{"formula": "europium ditelluride", "sg": "#140", "xc": "DFT (PBE)", "volume [Å³ per atom]": 32.8}
{"formula": "Rb₃Au₂I₅", "sg": "#12", "xc": "DFT (PBE)", "volume [Å³ per atom]": 71.0}
{"formula": "BaYbMg4P4", "sg": "P-3m1", "xc": "DFT (r2SCAN)", "volume [Å³ per atom]": 22.9}
{"formula": "Ti4Fe3CoH", "sg": "I4mm", "xc": "DFT (r2SCAN)", "volume [Å³ per atom]": 12.1}
{"formula": "MnScTaO₅", "sg": "#36", "xc": "DFT (PBE)", "volume [Å³ per atom]": 13.3}
{"formula": "Tl₄TaS₄Br", "sg": "#82", "xc": "rev-vdW-DF2", "volume [Å³ per atom]": 32.0}
{"formula": "chromium(IV) oxide", "sg": "#12", "xc": "r2SCAN+U", "volume [Å³ per atom]": 9.8, "experiment": "CrO2 (P42/mnm): volume = 9.50 Å³/atom (diffraction)"}
{"formula": "AgAsSeS", "sg": "#9", "xc": "DFT (r2SCAN)", "volume [Å³ per atom]": 22.8}
{"formula": "CsNa(OH)₂·4H₂O", "sg": "#99", "xc": "r2SCAN+rVV10", "volume [Å³ per atom]": 9.2}
{"formula": "tantalum monoboride", "sg": "#62", "xc": "DFT (PBE)", "volume [Å³ per atom]": 11.4, "experiment": "TaB (Cmcm): volume = 11.21 Å³/atom (diffraction)"}
{"formula": "NaTlF₄", "sg": "#65", "xc": "hybrid DFT (HSE06)", "volume [Å³ per atom]": 15.5}
{"formula": "K2AgCuF6", "sg": "R3", "xc": "DFT (r2SCAN)", "volume [Å³ per atom]": 15.4}
{"formula": "YScH₃", "sg": "#227", "xc": "DFT (r2SCAN)", "volume [Å³ per atom]": 12.4}
{"formula": "GeNb₃Se₆", "sg": "#193", "xc": "DFT (r2SCAN)", "volume [Å³ per atom]": 22.4}
{"formula": "PuSc2Ru", "sg": "Cmmm", "xc": "DFT (PBE)", "volume [Å³ per atom]": 21.3}
{"formula": "Na₂MnN₂", "sg": "#82", "xc": "r2SCAN+rVV10", "volume [Å³ per atom]": 12.8}
{"formula": "Na₃AgO₂", "sg": "#72", "xc": "hybrid DFT (HSE06)", "volume [Å³ per atom]": 14.6, "experiment": "volume = 14.74 Å³/atom (diffraction)"}
{"formula": "Cs₂PoI₆", "sg": "#225", "xc": "r2SCAN+rVV10", "volume [Å³ per atom]": 45.5, "experiment": "volume = 45.52 Å³/atom (diffraction)"}
{"formula": "Y₃Zr₇Si₈", "sg": "#1", "xc": "DFT (r2SCAN)", "volume [Å³ per atom]": 19.8}
{"formula": "SrAuGa₂Si", "sg": "#107", "xc": "DFT (PBE)", "volume [Å³ per atom]": 21.2}
{"formula": "NaSbSe₂", "sg": "#166", "xc": "DFT (r2SCAN)", "volume [Å³ per atom]": 25.8}
{"formula": "UMn₄B₄", "sg": "#71", "xc": "DFT (r2SCAN)", "volume [Å³ per atom]": 10.2}
{"formula": "MnVF5", "sg": "C2/c", "xc": "DFT (r2SCAN)", "volume [Å³ per atom]": 13.2}
{"formula": "FePd₂Au", "sg": "#123", "xc": "DFT (r2SCAN)", "volume [Å³ per atom]": 15.0}
{"formula": "Na₂Hf₂Sb₂O", "sg": "#139", "xc": "DFT (r2SCAN)", "volume [Å³ per atom]": 22.6}
{"formula": "Ni₃Rh₅Pt", "sg": "#65", "xc": "DFT (r2SCAN)", "volume [Å³ per atom]": 13.0}
{"formula": "Mn₂CrRuO₆", "sg": "#146", "xc": "r2SCAN+U", "volume [Å³ per atom]": 10.7}
{"formula": "chromium antimony trisulfide", "sg": "#62", "xc": "DFT (r2SCAN)", "volume [Å³ per atom]": 20.9}
{"formula": "NiCrO(PO₄)", "sg": "#62", "xc": "DFT (r2SCAN)", "volume [Å³ per atom]": 10.5}
{"formula": "LuCd₂NbO₆", "sg": "#146", "xc": "r2SCANh", "volume [Å³ per atom]": 12.8}
{"formula": "Rb₃LaF₆", "sg": "#14", "xc": "DFT (r2SCAN)", "volume [Å³ per atom]": 22.3}
{"formula": "LiVWCl₆", "sg": "#149", "xc": "r2SCAN+U", "volume [Å³ per atom]": 22.9}